Simulation summary

TeSe3O8 [No. 40], -3% uniaxial strain along [010], other dimensions held / DSH / calculated smallest direct gap 5.957 eV
anatase-type SnO2 [I41/amd] / RPA@r2SCAN / energy relative to the Pnma structure -77.81 meV/atom
BiFrCl6 [No. 148] / SOGGA / elastic constant C33 23.09 GPa / elastic constant C44 2.06 GPa / Poisson's ratio (Hill average) 0.318 / longitudinal speed of sound in a polycrystal 1.677 km/s / transverse speed of sound in a polycrystal 0.867 km/s / elastic Debye temperature 91.77 K
IrN2 [P21/c] / SevenNet-l3i5 (machine-learned potential) / volume 9 Å³ per atom
Rb2SCl4I2 [No. 139] / r2SCAN+D4 / formation energy -1.2 eV per atom
Mg2Cd4Se5Te [No. 156], at 0.5 GPa / r2SCAN+rVV10 / volume 28 Å³ per atom
Sc3Tl2InSe6 [C2/m] / PET-MAD-S 1.6 (machine-learned potential) / bulk modulus 44 GPa
Sn4CuCo [No. 123] / DFT (PBEsol) / volume 20 Å³ per atom
Au3AgPd4 [No. 166] / SevenNet-l3i5 (machine-learned potential) / elastic constant C44 37.00 GPa / highest zone-centre vibration of the computed cell 166.7 cm⁻¹ / energy of mixing from PdAg and PdAu in the R-3m structure -14.79 meV/atom / Poisson's ratio (Hill average) 0.377 / longitudinal speed of sound in a polycrystal 3.791 km/s / transverse speed of sound in a polycrystal 1.682 km/s
BTeF [No. 156] / SOGGA / mean electronic relative permittivity 6.292 / long-wavelength refractive index (mean over directions) 2.508 / birefringence (extraordinary less ordinary index) -1.126
AlCuPdIr [No. 216], -0.5% uniaxial strain along [110] / MACE-MPA-0 (machine-learned potential) / volume 14 Å³ per atom
NiLaSb2 [No. 129], +1% biaxial strain in the (110) plane / DFT-LDA / density of states within about 0.2 eV of the Fermi level 0.653 states/eV per atom
NbAsO5 [No. 85] / DFT-LDA (remark: doubtful: it includes the strain energy of another functional's geometry) / formation energy -2.3 eV per atom
Ca4AsSeSCl [No. 119] / r2SCAN+D3(BJ) (remark: doubtful) / electron effective mass 0.41 electron masses
hexagonal perovskite NiBaO3 / r2SCAN meta-GGA / volume 13 Å³ per atom; vs experiment: volume 13.20 Å³/atom (diffraction)
PtSnHfS6 [No. 156] / r2SCAN+D3(BJ) / electron effective mass 0.53 electron masses